{"compound": "CdPb3O4", "space_group": "P4mm", "system": "sheet, 1 layer", "method": "HSE06@PBE", "remark": "doubtful", "electron affinity [eV]": 2.51}
{"compound": "MoSSe", "system": "P substituting for S in a sheet, under +1% of biaxial strain in its plane, 1 in 12", "method": "GGA-PBEsol", "remark": "doubtful", "electron affinity [eV]": 5.03}
{"compound": "CdSiN2", "space_group": "R3m, no. 160", "system": "(11-20) face, 7.8 Å thick film", "method": "GGA-PBE", "electron affinity [eV]": 4.55}
{"compound": "MgHgZnTe3", "space_group": "P3m1", "system": "(11-20) surface, 9.0 Å film", "method": "HSE06@PBE", "electron affinity [eV]": 3.56}
{"compound": "Ge2AsP", "system": "Si_As (site 3 of 3) in a sheet, 16.7% Si doping", "method": "HSE03", "remark": "doubtful", "electron affinity [eV]": 4.84}
{"compound": "PbBr2", "space_group": "Cmce, no. 64", "system": "nanosheet, 3-layer-thick film", "method": "rev-vdW-DF2", "electron affinity [eV]": 4.50}
{"compound": "In4TeSSe2", "space_group": "Cm, no. 8", "system": "nanosheet, 1L nanosheet", "method": "PBE+D4", "remark": "doubtful", "electron affinity [eV]": 4.63}
{"compound": "α-cristobalite SiO2", "space_group": "P41212", "system": "(001) surface, 10.7 Å film", "method": "r2SCAN+D4", "electron affinity [eV]": 4.24, "experiment": "SiO2 (amorphous): electron affinity 0.9 eV (298 K)"}
{"compound": "clinopyroxene MgGeO3", "system": "(001) face, 7.6 Å thick film", "method": "GGA-PBEsol", "electron affinity [eV]": 4.85}
{"compound": "HfZr2Se6", "system": "S_Se in a sheet, sublattice concentration 1/24", "method": "r2SCAN+rVV10", "electron affinity [eV]": 5.13}
{"compound": "NaCl-type NaI", "system": "(110) face, 9.1 Å thick film", "method": "r²SCAN", "electron affinity [eV]": 1.97, "experiment": "NaI (Fm-3m): electron affinity 1.5 eV"}
{"compound": "2H-SiC", "system": "(10-10) face, H-passivated thin film, t = 10.7 Å", "method": "HSE06@PBE", "electron affinity [eV]": 1.81}
{"compound": "Sn2PtS3Se3", "space_group": "Cm", "system": "sheet, 2 layers", "method": "optB88-vdW", "remark": "doubtful", "electron affinity [eV]": 5.11}
{"compound": "rhombohedral BiI3", "space_group": "R-3", "system": "sheet, 2 layers", "method": "revTPSS", "electron affinity [eV]": 3.89}
{"compound": "CdZnTe2", "space_group": "I-42d, no. 122", "system": "(110) face, 4.4 Å thick film", "method": "HSE", "electron affinity [eV]": 2.88}
{"compound": "rhombohedral LaGaO3", "system": "(11-20) face, 11.2 Å thick film", "method": "revPBE+D3(BJ)", "electron affinity [eV]": 3.43}
{"compound": "Bi4Sb2Te9", "system": "Bi_Sb× in a sheet, 30-atom supercell", "method": "DFT-LDA", "electron affinity [eV]": 4.70}
{"compound": "BeZn2S3", "space_group": "P3m1, no. 156", "system": "(11-20) face, 5.5 Å thick film", "method": "LAK", "electron affinity [eV]": 3.39}
{"compound": "rhombohedral Bi2Te3", "space_group": "R-3m", "system": "sheet, 1 layer", "method": "GGA-PBEsol", "electron affinity [eV]": 4.50, "experiment": "Bi2Te3 (R-3m): electron affinity 5.2 eV"}
{"compound": "CdSnSbBi", "space_group": "R3m, no. 160", "system": "(11-20) face, 4.7 Å thick film", "method": "GGA-PBEsol", "electron affinity [eV]": 4.17}
{"compound": "BiSbTe3", "system": "nanosheet", "method": "PBE+D3", "electron affinity [eV]": 4.37}
{"compound": "β-Si3N4", "system": "(0001) face, 5.9 Å thick film", "method": "GGA-PBEsol", "electron affinity [eV]": 4.04, "experiment": "Si3N4 (amorphous): electron affinity 2.1 eV"}
{"compound": "Al2PAs", "space_group": "R3m", "system": "(11-20) surface, 7.9 Å film", "method": "SCAN", "electron affinity [eV]": 4.26}
{"compound": "Sb4Se3Te3", "space_group": "C2/m, no. 12", "system": "(010) face, 8.3 Å thick film", "method": "PBEsol+D3(BJ)", "electron affinity [eV]": 4.08}
{"compound": "In2CO", "space_group": "P3m1, no. 156", "system": "(11-20) face, 7.4 Å thick film", "method": "PW91", "electron affinity [eV]": 4.94}
{"compound": "MgCdTe2", "space_group": "P3m1, no. 156", "system": "(11-20) face, 4.6 Å thick film", "method": "DFT-LDA", "electron affinity [eV]": 3.53}
{"compound": "MgO", "space_group": "Fm-3m", "system": "(110) surface, 4.5 Å film", "method": "HSE03", "electron affinity [eV]": 2.95, "experiment": "MgO (Fm-3m): electron affinity 1 eV"}
{"compound": "3R-MoTe2", "system": "nanosheet, 4-layer-thick film", "method": "PBE0@PBE", "remark": "doubtful", "electron affinity [eV]": 3.41, "experiment": "MoTe2 (P63/mmc): electron affinity 4.14 eV (film, 5.6 nm, UPS valence edge combined with the Tauc gap)"}
{"compound": "BAs", "space_group": "P63/mmc", "system": "sheet, 2 layers", "method": "rVV10", "electron affinity [eV]": 4.67}
{"compound": "Zn2PI", "system": "nanosheet", "method": "PBE+D3", "remark": "doubtful", "electron affinity [eV]": 2.93}
{"compound": "alpha-AgGaO2", "system": "(11-20) face, 9.0 Å thick film", "method": "HSE06@PBE", "electron affinity [eV]": 4.30}
{"compound": "Ta3N5", "space_group": "Cmcm, no. 63", "system": "(001) face, 10.2 Å thick film", "method": "RPBE", "electron affinity [eV]": 3.10}